Computed values

According to PBE, rhombohedral ordered Ge0.4Si0.6 (R3m, rhombohedral) has a lattice constant a of 3.939 Å, a lattice constant c of 48.22 Å, a density of 3.529 g/cm³, a mean distance to the nearest neighbour of 2.404 Å, a shortest distance from Ge to its first shell of neighbours of 2.415 Å and a longest distance from Ge to its first shell of neighbours of 2.429 Å.

At the PBE level, orthorhombic Ta2NbSi6 (C222, orthorhombic) shows a lattice constant a of 4.807 Å, a lattice constant b of 8.330 Å, a lattice constant c of 6.599 Å, a density of 7.834 g/cm³, a mean distance to the nearest neighbour of 2.583 Å and a shortest distance from Ta to its first shell of neighbours of 2.618 Å.

At the PBE level, monoclinic NaTiSi2O6 (C2/c, monoclinic) (uniaxial [100] strain of -1.5%) shows a lattice constant a of 9.783 Å, a lattice constant b of 8.889 Å, a lattice constant c of 5.308 Å, a density of 3.335 g/cm³, a mean distance to the nearest neighbour of 1.744 Å and a shortest distance from Ti to its first shell of neighbours of 1.993 Å. When NaTiSi2O6 (C2/c) is measured, a = 9.692, b = 8.874, c = 5.301 Å (single crystal, single-crystal X-ray diffraction, on the paper's own axes).

At the PBE level, hexagonal MnPdGe (P-62m, hexagonal) (alternating spin-up and spin-down (0001) planes) shows a lattice constant a of 6.648 Å, a lattice constant c of 3.616 Å, a density of 8.423 g/cm³ and a mean distance to the nearest neighbour of 2.567 Å. Measurements on MnPdGe (P-62m) find a = 6.645 Å.

According to PBE, rhombohedral In3Ga2PSb4 (R3m, rhombohedral) has a lattice constant a of 4.477 Å, a lattice constant c of 54.96 Å, a density of 5.232 g/cm³ and a mean distance to the nearest neighbour of 2.672 Å.

According to PBEsol, monoclinic ZrPt3Si3Ge (Pm, monoclinic) (P = 4 GPa) has a lattice constant a of 5.599 Å, a lattice constant b of 3.811 Å, a lattice constant c of 5.869 Å, a density of 11.26 g/cm³, a mean distance to the nearest neighbour of 2.471 Å and a shortest distance from Ge to its first shell of neighbours of 2.451 Å.

At the LDA level, tetragonal YBaCuFeO5 (P4mm, tetragonal) (uniaxial [001] strain of +1.5%) shows a lattice constant a of 3.810 Å, a lattice constant c of 7.472 Å, a density of 6.517 g/cm³, a mean distance to the nearest neighbour of 2.039 Å, a shortest distance from Fe to its first shell of neighbours of 1.838 Å and a longest distance from Fe to its first shell of neighbours of 1.938 Å. When unstrained YBaCuFeO5 (P4mm) is measured, a = 3.867, c = 7.656 Å.

At the PBE level, La2MoN2O2 (P-6m2) (at 10 GPa) shows a lattice constant a of 3.450 Å, a lattice constant c of 9.820 Å, a density of 7.115 g/cm³, a mean distance to the nearest neighbour of 2.194 Å, a shortest distance from O to its first shell of neighbours of 2.059 Å and a longest distance from O to its first shell of neighbours of 2.059 Å.